Computed values

Pd4Pt4Ga in I4/mmm was studied in r2SCAN meta-GGA, where its atomic volume equals 15 Å³/atom. As measured, C6H8CdN10S2 (P21/c) has a volume of 12.19 Å³/atom (293 K, diffraction). C6H8CdN10S2 in P2_1/c, monoclinic was studied in r2SCAN+rVV10, where its atomic volume equals 11 Å³/atom. Within r2SCAN meta-GGA, Pd8CuAs2 in Cm, monoclinic is found to have an atomic volume of 15 Å³/atom. Ca2InTaO6 in P2_1/c, monoclinic was studied in r2SCAN meta-GGA, where its atomic volume equals 12 Å³/atom. Within r2SCAN meta-GGA, La2RhPd3Sb4 in P-4m2, tetragonal is found to have an atomic volume of 23 Å³/atom. Cs3TcF7 in P4/mbm, tetragonal was studied in r2SCAN meta-GGA, where its atomic volume equals 21 Å³/atom. Within r2SCAN meta-GGA, Hf3Ag4 in I4/mmm, tetragonal is found to have an atomic volume of 19 Å³/atom. CdNi(SO4)2 in P-3m1, trigonal was studied in r2SCAN+U, where its atomic volume equals 12 Å³/atom. Within r2SCAN meta-GGA, Ni8AlAs2 in Immm is found to have an atomic volume of 12 Å³/atom. Within r2SCAN meta-GGA, Sc2MnIr5B2 in P4/mbm is found to have an atomic volume of 13 Å³/atom. Rb2Tl2PbCl6 in C2/m was studied in r2SCAN+rVV10, where its atomic volume equals 35 Å³/atom. C8H16LiNO in P-1 was studied in r2SCAN+rVV10, where its atomic volume equals 8 Å³/atom. Within r2SCAN+rVV10, Bi2Te2BrCl in P3m1, trigonal is found to have an atomic volume of 34 Å³/atom. Na3ScCr2S6 in C2/m, monoclinic was studied in r2SCAN meta-GGA, where its atomic volume equals 19 Å³/atom. K3Y3ZrSe8 in R-3m, rhombohedral was studied in r2SCAN+rVV10, where its atomic volume equals 30 Å³/atom. CaFeIn5 in P4/mmm was studied in r2SCAN meta-GGA, where its atomic volume equals 24 Å³/atom. CaMg6Ag4 in P-6m2, hexagonal was studied in r2SCAN meta-GGA, where its atomic volume equals 22 Å³/atom. Within r2SCAN meta-GGA, YPt6Ga in P4/mmm, tetragonal is found to have an atomic volume of 16 Å³/atom. Sc4NiRu3 in P4/mmm, tetragonal was studied in r2SCAN meta-GGA, where its atomic volume equals 16 Å³/atom. ZrPt2Al4 in Pnma, orthorhombic was studied in r2SCAN meta-GGA, where its atomic volume equals 17 Å³/atom. Within r2SCAN+U, Mn2SnV3(PO4)6 in P1, triclinic is found to have an atomic volume of 12 Å³/atom. Pd2Cu2Ag2Au in C2/m, monoclinic was studied in r2SCAN meta-GGA, where its atomic volume equals 15 Å³/atom. Within r2SCAN meta-GGA, Hf6CoSb2 in P-62m, hexagonal is found to have an atomic volume of 20 Å³/atom. Tl3ZrBr7 in Cm, monoclinic was studied in r2SCAN+rVV10, where its atomic volume equals 36 Å³/atom.